## BaCaSn (#129)
r2SCAN meta-GGA results
calculated smallest direct band-gap energy Eg,dir: 0.45 eV

## K2FeIO6 (P-3m1)
r2SCAN meta-GGA results
calculated smallest direct band-gap energy Eg,dir: 1.21 eV

## ordered Ba0.5Ca0.5I2 (#19)
HSEsol results
calculated smallest direct band-gap energy Eg,dir: 4.63 eV
density: 4.62 g/cm^3
energy relative to competing phases: 54 meV per atom

## LiAgSnTe2 (#129)
HSEsol results
calculated smallest direct band-gap energy Eg,dir: 0.53 eV
density: 6.36 g/cm^3
energy relative to competing phases: 19 meV per atom

## LiAsSe2 (#29)
HSE06 hybrid DFT results
calculated smallest direct band-gap energy Eg,dir: 1.42 eV
measured: LiAsSe2 (Cc): band gap = 1.06 eV (powder)

## Na4SrSI4 (#84)
HSE06 hybrid DFT results
calculated smallest direct band-gap energy Eg,dir: 4.35 eV

## Na3RhH4 (#139)
PBE0 results
calculated smallest direct band-gap energy Eg,dir: 2.15 eV
density: 3.03 g/cm^3

## Cu3BrCl2 (#119)
HSE06 hybrid DFT results
calculated smallest direct band-gap energy Eg,dir: 2.35 eV

## MnCN2 (manganese carbodiimide) (#166)
HSE06 hybrid DFT results
calculated smallest direct band-gap energy Eg,dir: 3.83 eV

## LaBi2O4I (#99)
HSE06 hybrid DFT results
calculated smallest direct band-gap energy Eg,dir: 3.36 eV

## ZnIn2S4 (zinc indium sulfide) (#82)
HSE06 hybrid DFT results
calculated smallest direct band-gap energy Eg,dir: 2.66 eV
measured: ZnIn2S4 (hexagonal, P63mc): band gap = 2.5 eV (powder, 300 K, UV-Vis diffuse reflectance)

## CsHgCl3 (#127)
HSE06 hybrid DFT results
calculated smallest direct band-gap energy Eg,dir: 3.11 eV
density: 4.45 g/cm^3
energy relative to competing phases: 15 meV per atom